When Pb4CGe3 (P-4m2) (+3% biaxial strain parallel to (001)) is calculated with HSE06, the volume is 28.8 Å³/atom.
When SnSTe (I212121) (uniaxial [100] strain of -2%) is calculated with PBEsol+D3 (remark: doubtful: it relaxed to a cell whose proportions differ from the given one's by over 8%), the volume is 30.7 Å³/atom.
When In4AlP4Bi (Imm2) is calculated with GFN1-xTB (tight binding), the volume is 27.7 Å³/atom.
We ran r2SCAN+D4 on Mg4Zn3CdIn4 (P-43m) and found that its volume is 22.1 Å³/atom.
We ran r²SCAN on Ba2Pb3SnS6 (C2) and found that its volume is 28.9 Å³/atom.
We ran rVV10 on HgPbSe2 (R3m) and found that its volume is 33.8 Å³/atom.
When Ca3As2P (P-62m) is calculated with r2SCAN+rVV10, the volume is 25.3 Å³/atom.
We ran GFN1-xTB (tight binding) on alpha-Sn (Fd-3m) (+4.5% biaxial strain in the (001) plane) and found that its volume is 35.3 Å³/atom. Experiment gives unstrained Sn (Fd-3m) a volume of 34.19 Å³/atom (diffraction).
When Ti2HfC3 (P3m1) is calculated with MACE-MPA-0 (machine-learned potential) (remark: doubtful), the volume is 13.0 Å³/atom.
When Ag5Sr (F-43m) (P = 1.5 GPa) is calculated with PET-OMat-S (machine-learned potential), the volume is 21.0 Å³/atom. As measured, Ag5Sr (P6/mmm) at ambient pressure has a volume of 21.29 Å³/atom (diffraction).
When NiAs-type TiAs (P63/mmc) (P = 4 GPa) is calculated with LDA, the volume is 16.2 Å³/atom.
When TaRu (Cmmm) is calculated with HSE06, the volume is 15.6 Å³/atom. Measurements on TaRu (P4/mmm) find a volume of 15.96 Å³/atom (diffraction).
We ran PET-OMat-S (machine-learned potential) on ordered Cs2CdSn0.5Si0.5 (Amm2) and found that its volume is 45.4 Å³/atom.
When ZrNi2Si2 (I4/mmm) is calculated with TM, the volume is 13.4 Å³/atom. Measurements on it find a volume of 13.61 Å³/atom (diffraction).
We ran PET-OMat-S (machine-learned potential) on Mg4SSe2Te (P-4m2) (+1.6% uniaxial strain along [110]) and found that its volume is 27.7 Å³/atom.
We ran GAM on Sc4P3Se (I4/mmm) and found that its volume is 19.1 Å³/atom.